Simulation summary

crystal; symmetry; method; remark; computed bandgap [eV]; observed
AlRuO₄; P4̄2₁m; HSE06 hybrid DFT; -; 1.5; -
LaVOSe2; C2/m; HSE06 hybrid DFT; -; 0.8; -
CsLaCuTe₃; C2/m; r2SCAN+rVV10; -; 0.5; -
CaPtBe₂; R3̄m; HSE06 hybrid DFT; -; 0.0; -
ordered Hf₀.₅Zr₀.₅Cl₄; P2; r2SCAN+rVV10; -; 4.0; -
Rb₂PbMgF₆; Fm3̄m; HSE06 hybrid DFT; -; 6.6; -
NaTiF4; Pbcn; r2SCAN meta-GGA; -; 1.2; -
BaFeO₄; I4₁/amd; DFT (PBE); -; 1.0; -
Hf₂GeO₆; C2/c; HSE06 hybrid DFT; -; 5.6; -
SrYPt₄Si₄; P4mm; r2SCAN meta-GGA; -; 0.0; -
Rb₆O(O₂)₂; R3̄; GW (G0W0 from r2SCAN); -; 3.4; -
TlAuO; I-4m2; r2SCAN+rVV10; -; 1.0; -
LiBeN; P213; HSE06 hybrid DFT; -; 4.4; -
Cs₂TlF₃; P3̄m1; HSE06 hybrid DFT; -; 5.1; -
Ba₂LaTaO₆; C2/m; HSE06 hybrid DFT; -; 5.1; -
TiVCoB₂; Cmmm; r2SCAN meta-GGA; -; 0.0; -
CsBaI₃; Pnma; HSE06 hybrid DFT; -; 4.5; -
LuTiBi; I4/mmm; HSE06 hybrid DFT; -; 0.0; -
RbBa₂Nb₃O₁₀; P1; HSE06 hybrid DFT; -; 3.3; -
NaCuS; P6₃/mmc; r2SCAN meta-GGA; -; 0.8; -
FeZrF₆; C2/m; HSE06 hybrid DFT; -; 3.8; -
ordered Cs₀.₇₅Rb₀.₂₅Si; Cc; HSE06 hybrid DFT; -; 2.0; -
CsZnAlAs₂; I4̄m2; r2SCAN+rVV10; -; 0.8; -
Sm3ZrBi5; P63/mcm; r2SCAN meta-GGA; 4f levels left out; 0.0; -
HfNiSi₃; Cmmm; r2SCAN meta-GGA; -; 0.0; -
YSc₂Si₂; P4/mbm; r2SCAN meta-GGA; -; 0.0; -
Ba₂BiTaO₆; I4/m; an optimally tuned hybrid with spin-orbit coupling; -; 3.4; Ba2BiTaO6 (R-3): band gap = 3.2 eV (film, 40 nm, optical absorption)
Bi₂CoMnO₆; R3; r2SCAN+U; -; 1.3; -
Li₂MgSnSe₄; Pmn2₁; r2SCAN+rVV10; -; 2.1; band gap = 2.62 eV (orthorhombic diamond-like, powder, 300 K, UV-vis-NIR diffuse reflectance)
Cs₂Al₂As₂O₇; Imm2; HSE06 hybrid DFT; -; 4.9; -
ordered Cs₀.₅K₀.₅TaSi₂O₇; Amm2; r2SCAN meta-GGA; -; 4.2; -
Cs₂LuCrS₄; R3̄m; r2SCAN+rVV10; -; 1.8; -